Simulation summary

Crystal & Space group & System & experiment & Method & Remark & Result \\
\hline
ZrGe & Pnma & - & - & the RPA on formation and cohesion (on r2SCAN's orbitals) & - & cohesive energy by the RPA 5.77 eV per atom \\
ScCu4In & F-43m & - & - & r2SCAN & - & bulk modulus 128 GPa \\
CrB-type MnB(111) & - & - & - & r2SCAN & - & surface energy 2.39 J/m² \\
In$_2$PbO$_5$(110) & Cmcm & - & - & r2SCAN+rVV10 & - & ionization energy 6.65 eV \\
Cd$_5$SeS$_4$ & R3m & - & - & HSE06, with r2SCAN's spin-orbit correction & - & calculated band gap in the cell 1.66 eV \\
ReIn$_6$O$_{12}$ & R$\bar{3}$ & - & - & r2SCAN & - & largest atomic moment 0.43 μB; magnetisation 0.00 T; lead of parallel spins over the best other order -1 meV per magnetic atom \\
AlCu$_2$BSe$_4$(110) & I$\bar{4}$ & - & - & r2SCAN & perhaps lowered by a distortion & surface energy 0.76 J/m² \\
Mn2FeAl & Imm2 & - & - & r2SCAN & - & density 6.18 g/cm³; energy above competing phases 25 meV/atom; cohesive energy 3.84 eV/atom; states at Fermi level 0.42 per eV per atom \\
Ag2HgSnSeS3 & Cm & (11-1) surface & - & r2SCAN & - & surface energy 0.32 J/m² \\
pyrochlore Mo$_2$Dy$_2$O$_7$ & - & j: 0.25, double counting: following, bands: pbesol, kelvin: 600 & - & PBEsol+DMFT at 600 K with J = 0.25 eV & 4f levels left out & magnetic ions' share of the states at the poorer edge of the gap by DMFT, taken as 0 if there is no gap or a wide band sets it 0.00 % \\
BaCu4S4 & I4/m & (110) surface & - & r2SCAN & - & surface energy 0.46 J/m² \\
YBO$_3$ & Pnma & - & - & r2SCAN & - & electronic permittivity by r2SCAN 3.50 \\
Cr$_2$Ba$_2$TlF$_{11}$(103) & I4/mmm & - & - & r2SCAN+U & - & surface energy 0.41 J/m² \\
manganese carbonate & P2/c & - & MnCO3 (R-3c): formation enthalpy -894.1 kJ/mol (298 K) & r2SCAN+U & - & formation energy -1.82 eV per atom \\
Sc2HfN2 & R-3m & - & - & r2SCAN & - & density 6.95 g/cm³; cohesive energy 6.48 eV/atom; states at Fermi level 0.369 per eV per atom \\
Ga$_6$Mn$_5$ & C2/m & - & - & r2SCAN & - & volume 15.0 Å³ per atom \\
Fe9Ga & P4/mmm & - & - & r2SCAN & - & formation energy -0.02 eV per atom \\
Nb$_2$Ti$_5$O$_{14}$ & Cmm2 & - & - & r2SCAN+U & - & formation energy -3.19 eV per atom \\
Ru$_8$Zn$_2$Bi$_6$O$_{27}$(11$\bar{1}$) & C2 & - & - & r2SCAN & - & surface energy 0.97 J/m² \\
HfNi4P2 & P42/mnm & - & - & r2SCAN & - & density 9.46 g/cm³; energy above competing phases -19 meV/atom; cohesive energy 5.34 eV/atom; states at Fermi level 0.77 per eV per atom \\
Au$_2$CdSiSeS$_3$ & Cm & - & - & HSE06 & - & volume 23.4 Å³ per atom \\
FeSb$_2$O$_6$(211) & P4$_2$/mnm & - & - & r2SCAN & - & surface energy 1.02 J/m² \\
BeYKF$_6$ & P2$_1$/m & - & - & r2SCAN & - & formation energy -3.89 eV per atom \\
Fe$_4$Zr$_4$Ge$_7$ & I4/mmm & - & - & r2SCAN & - & density 7.73 g/cm³; energy above competing phases 0 meV/atom; cohesive energy 5.08 eV/atom; states at Fermi level 0.45 per eV per atom \\
realgar (As$_4$S$_4$) & - & - & band gap 2.4 eV (single crystal, photoconductivity threshold) & r2SCAN+rVV10 & - & calculated band gap 2.01 eV \\
PdSrSb & Pnma & - & - & r2SCAN & - & volume 25.0 Å³ per atom \\
Cu2ZrSn & P63/mmc & (21-30) surface & - & r2SCAN & - & surface energy 1.54 J/m² \\
OsCaBa$_2$O$_6$ & Fm$\bar{3}$m & - & - & r2SCAN & - & density 6.82 g/cm³; energy above competing phases -63 meV/atom; cohesive energy 5.67 eV/atom; states at Fermi level 0.52 per eV per atom \\
V$_2$TiO$_4$ & Fd$\bar{3}$m & - & - & r2SCAN+U & - & calculated band gap 1.32 eV \\
InAu$_3$Ba$_6$ & Amm2 & - & - & r2SCAN & - & density 6.53 g/cm³; energy above competing phases 54 meV/atom; cohesive energy 3.05 eV/atom; states at Fermi level 0.90 per eV per atom \\
SrCoGe3 & I4mm & - & - & a learned potential, at 300 K with vibrations, on a structure that the potential relaxed and DFT didn't & - & volume at 300 K with vibrations by a learned potential 19.00 Å³ per atom \\
Cr2TiS4 & C2/m & (30-1) surface & - & r2SCAN & - & surface energy 0.74 J/m² \\